Sc2(TeO3)3 (P21/c): calculated and measured properties

Volume
- calculated, DFT (r2SCAN): 15.17 Å³/atom
- expt.: 14.97 Å³/atom (298 K, diffraction)